| Compound | Space group | Case | Method | Remark | Cell volume per atom [Å3/atom] | experimental value |
|---|---|---|---|---|---|---|
| cubic FeBaO3 | Pm-3m | -1.2% strain applied along the [001] axis | r²SCAN | - | 12.2 | unstrained FeBaO3 (R3m): volume 13.08 Å³/atom (293 K, diffraction) |
| Sn2CoCu3Ag2 | Pm | - | r²SCAN | - | 15.3 | - |
| Ni3Ti | R-3m | - | PBEsol | - | 11.2 | Ni3Ti (P63/mmc): volume 11.67 Å³/atom (diffraction) |
| VTiO3 | Pm-3m | - | PBEsol | not the ground state | 10.9 | - |
| CoZrTiSi2 | C2/m | - | PBEsol | - | 14.6 | - |
| Sn4ZnNi2 | R-3m | - | PBEsol | - | 19.1 | - |
| TlAuRb2F6 | Fm-3m | - | r²SCAN | - | 18.8 | - |
| Ni5Ti | P6_3/mmc | - | PET-OMat-S (machine-learned potential) | - | 11.8 | - |
| MoSrS3 | Pm-3m | under an applied pressure of 3 GPa | HSE03 | - | 20.6 | - |
| Rh2MnMg | Fm-3m | - | PBEsol | not the ground state | 13.8 | - |
| PtIrGe2Si2 | R-3m | - | r²SCAN | - | 16.6 | - |
| Cr2Pd3Pt5 | Pm | no spin | PBEsol | - | 14.1 | - |